When GaAs (P63mc) is measured, the highest zone-centre phonon is 267 cm⁻¹ (nanostructure, Raman scattering at room temperature). At the bond-order (force field) level, wurtzite GaAs (space group P63mc) (at 2 GPa) (remark: without LO-TO splitting) shows an ω$_{max}$(Γ) of 318 cm-1.
According to DFT-PBE, MoHf$_{2}$N$_{3}$ (space group P$\bar{3}$m1, trigonal) (remark: doubtful: it includes the strain energy of another functional's geometry) has an E$_{form}$ of -1.30 eV atom⁻¹.
According to AM05, AlNbO4 (space group P-4m2) has a minimum optical phonon frequency ω$_{min}$ at the Γ point (imaginary modes negative) of 24.40 cm-1.
At the SevenNet-0+D3(BJ) (machine-learned potential) level, AgLi$_{2}$H$_{3}$ (space group C2/m, monoclinic) shows a bulk modulus B of 69 GPa.